Ni3TeO6 (R3); vdW-DF2; spin magnetic moment of Ni: 1.50 Bohr magnetons; vs experiment: ordered moment 1.93 μB (for Ni, 1.5 K, neutron powder diffraction)